At the GGA-PBEsol level, the (010) surface of Ge2BiSbTe5 (Cm) (12.1 Å film) shows a CBM depth below vacuum of 4.09 eV. According to PET-OMat-S (machine-learned potential), the (11-20) surface of rhombohedral RuIrSi4 (R-3m, No. 166) (6.0 Å thick layer) has an E_surf of 1.26 J m-2. According to GGA-PBEsol, the (010) surface of Mg3ZnO4 (C2/m) (6.0 Å film) has a calculated E_g of 1.56 eV. According to GGA-PBEsol, the (100) surface of tetragonal Zn5S4Te (I-4m2, No. 119) (7.8 Å thick layer) has a CBM depth below vacuum of 3.64 eV. According to AM05, monoclinic H2YGaO4 (Pm, No. 6) has a calculated E_g of 3.09 eV. At the GGA-PBEsol level, orthorhombic Cd2ZnS2Se (Imm2, No. 44) shows a lattice constant a of 4.062 angstrom, a length of lattice vector b of 12.13 angstrom, a c-axis lattice parameter of 5.782 angstrom, a ρ of 5.049 g/cc, an average distance from each atom to its closest neighbor of 2.407 angstrom and a shortest nearest-neighbor distance of 2.318 angstrom. At the SevenNet-l3i5 (machine-learned potential) level, a neutral V_In center in rhombohedral InGa3O6 (R3, No. 146) (relative to the pure elements, supercell of 40 atoms) shows a formation energy of 7.90 eV. According to HSE06@PBE, the (110) surface of LiI (Fm-3m) (8.5 Å film) has a CBM depth below vacuum of 1.97 eV. Experiment gives LiI (Fm-3m) an electron affinity of 1.4 eV. According to GGA-PBEsol, the (11-20) surface of rhombohedral PdPtF6 (R-3, No. 148) (5.3 Å thick layer) (remark: doubtful: it includes the strain energy of another functional's geometry) has an E_surf of 0.72 J m-2. At the rev-vdW-DF2 level, a neutral Cu_i center in trigonal GaAl2PAs2 (P3m1, No. 156) (24-atom simulation cell) shows a calculated largest spacing between adjacent energy levels near the Fermi level of 0.774 eV and a calculated electronic gap between occupied and empty levels of 0.000 eV. At the r²SCAN level, a neutral V_Hf center in tetragonal HfZrO4 (hafnium zirconate) (P-4m2, No. 115) (relative to the pure elements, supercell of 24 atoms) (remark: doubtful: it includes the strain energy of another functional's geometry) shows a formation energy of 17.17 eV. At the GGA-PBEsol level, Cu (copper) shows a volume of 11.3 Å³ per atom. Experiment gives it a volume of 11.49 Å³/atom (180 K, diffraction). At the MACE-MPA-0 (machine-learned potential) level, Sc (Fm-3m) shows an isotropic aggregate V_P of 5.273 km s⁻¹, a transverse sound velocity v_t of the polycrystalline aggregate of 2.941 km s⁻¹ and a Debye temperature (elastic) of 334.6 K. Experimentally, Sc (P63/mmc) has a longitudinal speed of sound of 5.57 km/s and a transverse speed of sound of 3.07 km/s (polycrystal, transducer transit time). Experimentally, Sc (α, hcp, P63/mmc) has a Debye temperature of 345.3 K (at 0 K). According to PET-MAD-S 1.6 (machine-learned potential), the (001) surface of C49 TiSi2 (Cmcm) (8.8 Å film) has an E_surf of 1.88 J m-2. According to GGA-PBEsol, a neutral V_Ga center (next to 1 As and 3 P) in CuPt-ordered Ga2PAs (28-atom simulation cell) has an average nearest-neighbor outward relaxation at the defect site of -0.202 angstrom and a maximum host-atom displacement of 0.353 angstrom. At the GGA-PBEsol level, the (110) surface of orthorhombic HfSnS4 (Imma, No. 74) (10.3 Å thick layer) shows a CBM depth below vacuum of 5.09 eV.